First-principles data

With HISS, we obtain for AGS (AgGaS₂) (space group No. 166) a theoretical smallest direct gap of 2.807 eV and a harmonic mean of the directional hole effective masses of 0.547 m_0. Experimentally, AgGaS2 (I-42d) has a band gap of 2.73 eV.

Calculations on Sn₄Hg₂S₃Te₃ (space group No. 6) (external pressure of 3 GPa) with DFT-PBEsol yield a theoretical smallest direct gap of 0.441 eV.

Calculations on CH₃GeNO (space group No. 62) with HSE06+D3(BJ) yield a theoretical smallest direct gap of 6.492 eV and a harmonic mean of the directional hole effective masses of 2.486 m_0.

With HISS, we obtain for C₁₂H₄N₂Se₂ (space group No. 2) (with the lattice vectors of C₁₂H₄N₂S₂) a theoretical smallest direct gap of 1.042 eV.

Calculations on Cs₂NaLi₂Br₅ (space group No. 1) (+3% [100] uniaxial strain) with DFT-r2SCAN yield a theoretical smallest direct gap of 4.907 eV.

With r2SCAN0, we obtain for CS₁₄ (space group No. 166) (external pressure of 4.5 GPa) a theoretical smallest direct gap of 4.116 eV.

Calculations on InScB₂N₄ (space group No. 121) (with the lattice vectors of InGaB₂N₄) with DFT (LDA) yield a theoretical smallest direct gap of 2.314 eV.

Calculations on magnesium metatitanate (MgTiO₃) (space group No. 99) (with the lattice vectors of MgHfO₃) with GW (G0W0 from PBE) yield a theoretical smallest direct gap of 5.415 eV. As measured, unstrained MgTiO3 (R-3) has a band gap of 3.7 eV (298 K).

Calculations on Mo₂W₂S₇Te (space group No. 156) with HSE06+D3 yield a theoretical smallest direct gap of 1.583 eV and a harmonic mean of the directional hole effective masses of 1.225 m_0.

With DSH, we obtain for Ga₂STe₂ (space group No. 44) (-1.5% biaxial strain parallel to (100)) a theoretical smallest direct gap of 2.518 eV.

With DFT-HSE06, we obtain for Ge₅Si₂ (space group No. 160) a theoretical smallest direct gap of 1.132 eV.

Calculations on SrLi₆F₈ (space group No. 148) with DFT-PBEsol yield a theoretical smallest direct gap of 7.410 eV.

Calculations on Sr₂CdH₆ (space group No. 139) (with the lattice vectors of Ba₂CdH₆) with DFT-HSE06 yield a theoretical smallest direct gap of 3.486 eV.

With DFT-HSE06, we obtain for Tl₂Cu₂ZrSe₄ (space group No. 12) (-1% biaxial strain parallel to (001)) a theoretical smallest direct gap of 0.874 eV.

Calculations on TlVF₈ (space group No. 38) (-1% [001] uniaxial strain) with WC yield a theoretical smallest direct gap of 1.918 eV.

With EV93, we obtain for silver orthotellurate (Ag₆TeO₆) (space group No. 148) a theoretical smallest direct gap of 0.890 eV.

Calculations on C4H4N8 (space group P21/c) (at 1 GPa) with HSE06+D3 yield a theoretical smallest direct gap of 3.570 eV.

Calculations on CdAl4Sb4Se (space group R3m) (-2.4% uniaxial strain along [11-20]) with DFT-HSE06 yield a theoretical smallest direct gap of 1.426 eV, an energy difference ΔE with respect to the unstrained lattice of 4.395 meV/atom and an applied uniaxial stress (σ > 0 for tension) of -1.988 GPa.

Calculations on wolframite-type scandium orthotantalate with DFT-HSE06 yield a theoretical smallest direct gap of 5.760 eV.

With WC, we obtain for CdPb₄S₄Se (space group No. 160) (+0.75% [112̄0] uniaxial strain) a theoretical smallest direct gap of 0.509 eV.

With DFT-HSE06, we obtain for Fr₃RbNa₂BiAs (space group No. 156) (with the lattice vectors of Cs₃RbNa₂BiAs) a theoretical smallest direct gap of 0.402 eV.

Calculations on alpha-NbO2 (space group I41/a) with B1WC yield a theoretical smallest direct gap of 1.644 eV.

Calculations on scheelite lutetium orthoniobate (space group No. 88) with DFT-r2SCAN yield a theoretical smallest direct gap of 4.298 eV.

With evGW0@r2SCAN, we obtain for KHBr₂ (space group No. 140) a theoretical smallest direct gap of 7.288 eV.

Calculations on ferroelectric lithium metatantalate (+2% uniaxial deformation along [11̄00], cell otherwise fixed) with TASK yield a theoretical smallest direct gap of 4.818 eV. When unstrained LiTaO3 (R3c) is measured, the smallest direct gap is 4.9 eV (298 K).

With DFT-HSE06, we obtain for In₂GaAl₂P₅ (space group No. 119) a theoretical smallest direct gap of 2.213 eV and a harmonic mean of the directional hole effective masses of 0.276 m_0.

Calculations on Y2C3N6 (space group C2/m) with RS-DDH yield a theoretical smallest direct gap of 4.350 eV.

Calculations on PbS (space group P63mc) (-1% biaxial strain in the (0001) plane) with r2SCAN0 yield a theoretical smallest direct gap of 1.738 eV. In experiments on unstrained PbS (rocksalt, Fm-3m), the smallest direct gap is 0.41 eV (300 K).

Calculations on Cu₂CdSiS₃Se (space group No. 8) with GW (G0W0 from r2SCAN) yield a theoretical smallest direct gap of 1.603 eV.

With HISS, we obtain for C₉H₁₁ClN₂O (space group No. 2) (external pressure of 0.5 GPa) a theoretical smallest direct gap of 4.041 eV.

With LAK, we obtain for GaAl₃N₂P₂ (space group No. 156) (remark: doubtful: the gap is so narrow that the bands may be crossed or inverted) a theoretical smallest direct gap of 0.118 eV.

With r2SCAN-L, we obtain for VS2H (space group R3m) (+1% uniaxial strain along [1-100]) a theoretical smallest direct gap of 2.139 eV.